Simulation summary

LiBr in P6₃/mmc, hexagonal, biaxial ε∥ = -2%, (101̄0) plane by GLLB-SC -> calculated E_gap 8.34 eV [measured: unstrained LiBr (Fm-3m): band gap = 7.6 eV]
TiZn in Pm3̄m, cubic, at 9 gigapascals by HSE06 hybrid DFT -> calculated E_gap 0.00 eV
YAlO₃ in Imma, orthorhombic, biaxial ε∥ = -1%, (001) plane by HSE06@PBE -> calculated E_gap 6.24 eV
HgSnS2 in P-6m2, on the lattice of CdSnS2 by B3LYP -> calculated E_gap 1.08 eV